Simulation summary

Calculations on Ag2Ni2AsO6 (C2/m) with r2SCAN+U yield a product of resistivity and electron mean free path along the least favourable axis of 73.8 ×10⁻¹⁶ Ω m² and a current spin polarization of 100 %. With r2SCAN+rVV10, we obtain for K2CuNbS4 (Fddd) a zz component of the S electric-field-gradient tensor in its principal axis system of 3.99 ×10²¹ V/m², an electric field gradient asymmetry η at the sulfur nucleus of 0.39, an unsigned quadrupole coupling constant (QCC) of S of 6.70 MHz and a highest S NQR frequency of 3.43 MHz. Calculations on rubidium lithium niobium chloride (RbLiNbCl6) (P-31c) with r2SCAN+rVV10 yield a highest Cl NQR frequency of 8.16 MHz. With r²SCAN, we obtain for the La-Pd-Sn compound LaPd2Sn2 (I4/mmm) an ε″ (interband, 0.5 eV) of 32, an ε″ (interband, 0.75 eV) of 27, an ε″ (interband, 1 eV) of 17, an ε″ (interband, 1.25 eV) of 12, an ε″ (interband, 1.5 eV) of 13 and an ε″ (interband, 2 eV) of 11. Calculations on the Ti-Ni-Al compound TiNiAl (P-62m) with r²SCAN yield a V/N of 14 Å^3/atom. With r2SCAN+rVV10, we obtain for Y5SbSe5 (C2/m) an absorption cross section per unit volume of a small sphere in water from 400 to 700 nm of 6.3 μm²/μm³ and an absorption cross section per unit volume of a small sphere in water from 700 to 1350 nm of 23 μm²/μm³. With r²SCAN, we obtain for scandium zirconium germanide (ScZrGe4) (Amm2) a per-atom electron population of the occupied Sc(3d) states of 2.0, an E_F-referenced center of mass of the occupied Sc 3d partial DOS of -2.07 eV, a per-atom electron population of the occupied Zr(4d) states of 3.2, an E_F-referenced center of mass of the occupied Zr 4d partial DOS of -2.46 eV, a per-atom electron population of the occupied Ge(4s) states of 1.4 and an E_F-referenced center of mass of the occupied Ge 4s partial DOS of -8.58 eV. With r²SCAN, we obtain for the La-Ir-Pt-Al compound La2IrPt3Al4 (P-4m2) an Ir–Al nearest-neighbor distance of 2.50 Å, a Pt–Al nearest-neighbor distance of 2.50 Å and a La–Pt nearest-neighbor distance of 3.28 Å. With r²SCAN, we obtain for CrFe4Pd15 (P4/mmm) a product of resistivity and electron mean free path along the least favourable axis of 20.2 ×10⁻¹⁶ Ω m² and a current spin polarization of 55 %. Calculations on the Y-Ni-Cu compound Y2Ni5Cu5 (Pmmm) with r²SCAN yield an E_f of -0.2 eV per atom. With r2SCAN+rVV10, we obtain for barium cadmium antimonide (Ba3Cd2Sb4) (C2/m) an ε″ (interband, 3 eV) of 16 and an ε″ (interband, 5 eV) of 6.5. In experiments on TaSe2 (P63/mmc), the volume is 21.67 Å³/atom (diffraction). Calculations on TaSe2 (tantalum diselenide) (P6_3mc) with r2SCAN+rVV10 yield a V/N of 22 Å^3/atom. With r2SCAN+rVV10, we obtain for sodium lithium tin bromide (NaLiSnBr4) (Imma) an E_f of -1.3 eV per atom. Calculations on ordered Mg0.5Cd0.5Se (Cm) with r2SCAN+rVV10 shifted to the HSE06 gap yield a long-wavelength refractive index of 2.27, an electronic contribution to the dielectric constant of 5.14, a real part of the complex refractive index at 589 nm of 2.42, a birefringence Δn at long wavelengths of 0.007, a birefringence Δn at 589 nm of 0.015 and a direct-transition absorption onset at α = 1 × 10⁴ cm⁻¹ of 2.54 eV. With r²SCAN, we obtain for Ni5Ga2Si (I4/mmm) a product of resistivity and electron mean free path along the least favourable axis of 13.6 ×10⁻¹⁶ Ω m². With r2SCAN+rVV10, we obtain for La3SbS5Cl2 (Cc) an E_above_hull of 0.0 meV/atom, a cohesive energy of the solid of 5.18 eV per atom, a crystal density of 4.59 g/cm³ and a formation enthalpy with spin-orbit coupling of -2.137 eV per atom. Calculations on strontium palladium germanide (SrPd6Ge4) (P-6m2) with r²SCAN yield a reflectivity (450 nm) of 50 %, a reflectivity (550 nm) of 51 %, a reflectivity (633 nm) of 48 % and a reflectivity (650 nm) of 49 %. With r²SCAN, we obtain for the Ca-Mg-Ag-Zn compound Ca2MgAg3Zn4 (P-4m2) an absorption cross section per unit volume of a small sphere in water from 400 to 700 nm of 27 μm²/μm³ and an absorption cross section per unit volume of a small sphere in water from 700 to 1350 nm of 2.2 μm²/μm³. With r²SCAN, we obtain for the Fe-Co compound FeCo3 (I4/mmm) a plasma frequency ω_p of 6.81 eV, a root-mean-square Fermi velocity of 5.78 ×10⁵ m/s, a λ × ρ_0 of 7.74 ×10⁻¹⁶ Ω m², a lowest plasma frequency ω_p of 6.65 eV, a largest principal plasma frequency of 6.89 eV and a ρ_0λ along the best axis of 7.32 ×10⁻¹⁶ Ω m². Calculations on platinum indium silicide (Pt2InSi2) (C2/m) with r²SCAN yield a second-order elastic constant C46 of -13.2 GPa. Calculations on Mn3V2Si3O12 (P-1) with r2SCAN+U yield an effective mass of electrons at an angle of 5° to [110] of 7.5 m₀, an effective mass of electrons at an angle of 6° to [101] of 30 m₀ and an effective mass of electrons at an angle of 3° to [011] of 34 m₀. With r2SCAN+rVV10, we obtain for K3Tl3GeBr8 (R-3m) a conduction-band effective mass of 0.65 m₀. With r²SCAN, we obtain for the Ti-Au-In compound Ti3AuIn2 (P4/mmm) a mean interband ε″ (800–2500 nm) of 32. Calculations on Ca5Al4 (C2/m) with r²SCAN yield a per-atom electron population of the occupied Al(3p) states of 3.1 and an E_F-referenced center of mass of the occupied Al 3p partial DOS of -1.41 eV.